First-principles data

vdW-DF-cx gives corundum-type Mg4Ta2O9 in P-3c1 (remark: without LO-TO splitting) a highest-frequency Γ mode without LO–TO splitting of 799 cm-1. In experiments on it, the highest zone-centre phonon is 823 cm⁻¹ (powder, 84 K, Raman scattering).